DFT results

formula; space group; case; theory; remark; result; expt.
(0001)-oriented beta-silicon nitride surface; P6_3/m, No. 176; 4.4 Å film; PBE0@PBE; -; electron affinity (EA) 3.8 eV; Si3N4 (amorphous): electron affinity 2.1 eV
Cs2LiSbI4Br2; Pm; -; GGA-PBE; -; volume per atom 45 Å3/atom; -
tetragonal BaLi2GeSe4; I-42m, No. 121; -; MACE-MPA-0 (machine-learned potential); -; Debye temperature from elastic constants 220.3 K; -
Heusler LiAg2Sn; -; neutral missing Sn atom, 32-atom cell, from the pure elements; GGA-PBEsol; doubtful; ΔEf 1.8 eV; -
(111)-oriented L12 PdAu3 surface; -; 7.0 Å film; GGA-PBEsol; -; surface energy γ 1.2 J m⁻²; -
Y2O3; Pccn; (010) surface, 6.1 Å film; PBE0@PBE; -; E_vac − E_VBM 7.3 eV; -
trigonal GaAlNP; P3m1, No. 156; Te substituting for P (next to 1 Al and 3 Ga), under -1% of biaxial strain in the (0001) plane (on the ordered crystal's own axes), 1 in 8; DFT-LDA; -; substitution energy E_sub 2.2 eV; -
orthorhombic ordered Na0.5Li0.5AuGe; Imm2, No. 44; neutral missing Na atom, 24-atom cell, from the pure elements; PET-OMat-S (machine-learned potential); -; ΔEf 1.4 eV; -
Mo3CP2; R32; B substituting for C, 1 in 4; GGA-PBEsol; -; substitution energy E_sub -0.9 eV; -
(11-20)-oriented rhombohedral rhodium trifluoride surface; R-3c, No. 167; 12.2 Å film; GGA-PBEsol; -; electron affinity (EA) 6.9 eV; -
fcc lanthanum; -; -; r²SCAN; -; volume per atom 37 Å3/atom; volume 37.03 Å³/atom (diffraction)
tetragonal RuCuAl4; P4/mmm, No. 123; neutral C interstitial, 24-atom cell, from the pure elements; GGA-PBE; doubtful: it includes the strain energy of another functional's geometry; ΔEf 1.0 eV; -